Simulation summary

1. Ga4NiMg [Cmcm]: r2SCAN E_form of the lowest-energy stoichiometric antisite pair 0.66 eV
2. Ga16Mo7O48S [Fmmm], (010) slab: r2SCAN surface formation energy 0.74 J/m^2
3. Ra2CuScO4 [P4/mmm], (210) surface: r2SCAN surface formation energy 0.95 J/m^2
4. AlInN2 [Pna21], neutral In-site vacancy (V_In): r2SCAN net magnetic moment of the vacancy supercell relative to the pristine supercell 3 μB
5. AgGaI4 [I-4]: r2SCAN+rVV10 ΔE_f -0.48 eV atom⁻¹
6. Hf3SiO8 [I-42m]: G0W0 with the Bethe-Salpeter equation (from r2SCAN) lowest G₀W₀-BSE excitation energy at Q = 0 6.23 eV, calculated exciton binding energy included in the optical gap 0.94 eV
7. K6Co2O7 [P21/c]: r2SCAN+U B_0 39 GPa
8. Mo2VTi [Fm-3m], (110) slab: r2SCAN E_vac − E_F 4.62 eV
9. Cd2SiO4 (cadmium orthosilicate) [Pnma], (100) slab: r2SCAN surface formation energy 0.79 J/m^2
10. Sn8Ga7Pt8Te [F-43m]: r2SCAN shear modulus of elasticity 29 GPa, elastic modulus 81 GPa
11. GaZn [Cmcm], Ne interstitial (Ne_i): r2SCAN relaxation volume of one Ne interstitial 85.1 Å³, change in total magnetization of the cell upon insertion of one Ne atom 0.00 μB
12. CaMgS2 [P3m1], (11-20) surface: r2SCAN surface formation energy 0.60 J/m^2
13. MgSnF6 (magnesium hexafluorostannate) [R-3]: r2SCAN volume 13.4 Å3/atom
14. AlTi4Ge7 [I-4m2], (116) slab: r2SCAN E_vac − E_F 4.41 eV
15. BiY3S6 [P21/m]: r2SCAN+rVV10, without spin-orbit coupling, averaged at 300 K, over all directions average effective mass of holes 2.10 m_0
16. LaSbOSe2 [P4/nmm]: HSE06 calculated minimum direct energy gap 0.17 eV, calculated E_g^SOC 0.00 eV [experiment: band gap 1.0 eV (powder, diffuse reflectance)]